First-principles data

Mn2PCl (R3m) was studied in PBEsol, where its maximum site-projected spin moment equals 3.655 μB.
Within r²SCAN, K2Sb2Co2O7 (C2/m) is found to have a maximum site-projected spin moment of 2.880 μB.
Within PBE+U, GdAu3Ge (P4/nmm) is found to have a maximum site-projected spin moment of 6.940 μB.
Within PBE+U, Ba5V2BiO10 (Cm) is found to have a maximum site-projected spin moment of 1.830 μB.
K3Fe2Cl7 (I4/mmm) was studied in PBE, where its maximum site-projected spin moment equals 3.485 μB.
Hf2ZrVO8 (Cmmm) (-3.6% biaxial strain in the (001) plane) was studied in SCAN, where its maximum site-projected spin moment equals 0.978 μB.
Within PBE, ZrFe4Si2 (P42/mnm) is found to have a maximum site-projected spin moment of 1.000 μB.
pyrophanite (manganese(II) titanate) (R-3) was studied in PBE+U, where its maximum site-projected spin moment equals 4.493 μB. In experiments on it, the ordered moment is 4.6 μB (for Mn, neutron diffraction).
Within PBEsol, HFeO2 (Cm) is found to have a maximum site-projected spin moment of 3.684 μB. In experiments on HFeO2 (Pnma), the ordered moment is 3.8 μB (powder, for Fe, quoted from Bocquet and Kennedy).
Within HSE06, iron(III) antimonate (Cmmm) is found to have a maximum site-projected spin moment of 4.074 μB.
BiVO3 (P4mm) was studied in PBE (remark: doubtful), where its maximum site-projected spin moment equals 1.262 μB.
Li2NiW2O8 (P-1) (+1% biaxial strain parallel to (010)) was studied in PBE, where its maximum site-projected spin moment equals 1.574 μB, its energy relative to the unstrained structure equals 1.184 meV atom⁻¹ and its mean biaxial stress (tension positive) equals 2.112 GPa. Experimentally, Li2NiW2O8 (P-1) has an ordered moment of 1.8 μB (for Ni, at 1.5 K, by neutron diffraction, on a powder).
Within PBE, corundum V2O3 (R-3c) (+1.5% biaxial strain in the (0001) plane) is found to have a maximum site-projected spin moment of 0.930 μB. In the lab, unstrained V2O3 (R-3c) shows an ordered moment of 1.2 μB (for V).
Within r²SCAN, thiospinel magnesium thiochromite is found to have a maximum site-projected spin moment of 3.066 μB.
Hf2ZrV2O10 (R3m) was studied in PBE, where its maximum site-projected spin moment equals 1.109 μB.
Within PBE, CuMnO2 (P-1) (+1.5% strain applied along the [001] axis) is found to have a maximum site-projected spin moment of 3.549 μB, an energy relative to the unstrained structure of 1.343 meV atom⁻¹ and a σ (uniaxial, tension positive) of 2.688 GPa. Experiment gives unstrained CuMnO2 (triclinic low-temperature crednerite (C-1 setting), P-1) an ordered moment of 3.03 μB (for Mn, 4 K, neutron powder diffraction).
Within PBE+U, CaMn3Zr4O12 (Im-3) is found to have a maximum site-projected spin moment of 4.600 μB.
Within PBEsol, sarcopside-type Ni3P2O8 (at 3 GPa) is found to have a maximum site-projected spin moment of 1.608 μB.
Within PBE, ZrNiSb (Pnma) is found to have a maximum site-projected spin moment of 0.000 μB.
Within WC, RuCoSi2 (P21) (-3% biaxial strain parallel to (001)) is found to have a maximum site-projected spin moment of 0.000 μB.
Within HSE06, copper(II) oxide (P63mc) (remark: doubtful) is found to have a maximum site-projected spin moment of 0.775 μB. Experimentally, CuO (C2/c) has an ordered moment of 0.65 μB (for Cu).
ScNi2F8 (I-42m) was studied in PBE+U, where its maximum site-projected spin moment equals 1.950 μB.
Within PBE, Sr2GeMnO6 (P-3m1) (at 4.5 GPa) (remark: not the ground state) is found to have a maximum site-projected spin moment of 2.666 μB.
Within PBE+D2, Mn4O3S3 (R32) is found to have a maximum site-projected spin moment of 3.614 μB.